DFT results

1. S2Sr3Te (P6_3/mmc): r2SCAN atomic volume 31 Å³/atom
2. F4N2S4 (C2/m): r2SCAN+D4 atomic volume 20 Å³/atom
3. NiRuTaTe2 (P21): r2SCAN+rVV10 atomic volume 20 Å³/atom
4. Cl9Rb3Th2 (R-3c): r2SCAN+rVV10 atomic volume 30 Å³/atom
5. SrLu2O2F4 (Aea2): r2SCAN+rVV10 atomic volume 14 Å³/atom
6. CuGa4S8Zn (P1): PBEsol atomic volume 20 Å³/atom
7. RbBaUTe3 (C2/m): PBE atomic volume 41 Å³/atom
8. CdInNa (P-6m2): r2SCAN atomic volume 25 Å³/atom
9. AgTe2Y (P3m1): r2SCAN+rVV10 atomic volume 31 Å³/atom
10. Mo3Sc2Si (P6_3/mmc): PBE atomic volume 17 Å³/atom
11. CrN (P-6m2): r2SCAN atomic volume 8 Å³/atom; vs measured: CrN (Fm-3m): volume 8.92 Å³/atom (diffraction)
12. Cs4EuMgTe4 (I222): PBE atomic volume 50 Å³/atom